compound  symmetry  case  method  remark  computed bandgap energy [eV]  experiment
B1 magnesium telluride  -  (001) face, thickness t = 11.9 Å  HSEsol  -  1.4  bulk MgTe (phase not stated): band gap 3.5 eV (approximate)
Hf4CN  #65  (010) face, thickness t = 11.4 Å  DFT-LDA  -  0.0  -
TaWMo2  #35  (010) face, thickness t = 6.8 Å  DFT (PBE)  -  0.0  -
CrB-type calcium monosilicide  #63  (001) face, thickness t = 3.9 Å  RPBE  -  0.0  -
ordered InP0.5Sb0.5  #8  -  PBE0  doubtful: the step to a band edge, which was taken from another method's bands, may not hold here  0.0  -
ZnSiCl6  -  ultrathin sheet  HSE06@PBE  -  5.3  -
Be3La2As4  P-6m2  -  DFT (PBEsol)  -  0.0  -
Sr2CuO4  #139  (001) face, thickness t = 12.4 Å  DFT (PBE)  -  0.0  -
Mo3SSe5  Cm  sheet, 1 layer  HSE06@PBE  -  2.1  -
fluorite cadmium(II) fluoride  #225  (110) face, thickness t = 7.7 Å  HSE06@PBE  -  4.9  bulk CdF2 (Fm-3m): band gap 8.0 eV (approximate)
ordered Ga0.5Al0.5N  #156  (11-20) face, thickness t = 9.4 Å  HSE06@PBE  -  3.6  -
zinc-blende Si0.5Ge0.5  #216  (110) face, H-terminated 11.9 Å slab  GLLB-SC  -  1.6  Si0.5Ge0.5 (alloy, amorphous): optical gap 1.45 eV (film, hydrogenated a-Si,Ge:H, about 50 at.% Ge, glow discharge, Tauc plot)
beta-Ga2O3  C2/m  (100) surface, 18.2 Å film  PBE0@PBE  -  4.4  bulk Ga2O3 (β, C2/m): optical gap 4.7 eV (single crystal, (100) face, UV transmission)
Ru2GeSi  P21  -  DFT (PBEsol)  -  0.1  RuSi0.5Ge0.5 (alloy, P213): band gap 0.2 eV (electrical transport)
rock-salt PbSe  Fm-3m  (001) surface, 15.4 Å film  DFT (PBE)  -  0.7  bulk PbSe (cubic, Fm-3m): band gap 0.28 eV (298 K)
Au6InSn  #123  -  DFT (PBEsol)  -  0.0  -
Ge3C  #160  -  DFT (PBE)  -  0.0  -
rhombohedral molybdenum(IV) sulfide  -  ultrathin sheet, layer number N = 1  GLLB-SC  -  2.4  -
O3-sodium cobalt oxide  #166  (11-20) face, thickness t = 7.2 Å  hybrid DFT (HSE06)  -  2.3  -
gamma-cuprous iodide  #216  -  HSE03  -  2.5  band gap 2.95 eV
Be2SeS  P-4m2  -  GW (G₀W₀@PBEsol)  -  3.6  -
3C-silicon carbide  #216  -  GW (G₀W₀@PBEsol)  -  2.2  band gap 2.2 eV (3C, bulk)
ordered In0.5Al0.5N  #156  (11-20) face, thickness t = 6.6 Å  DFT (PBEsol)  -  1.0  In0.5Al0.5N (alloy, wurtzite, P63mc): optical gap 2.56 eV (film, sputtered on sapphire, degenerate n-type 10^20-10^21 cm-3, Burstein-Moss shifted)
In4B2As3P3  #1  -  hybrid DFT (HSE06)  -  0.8  -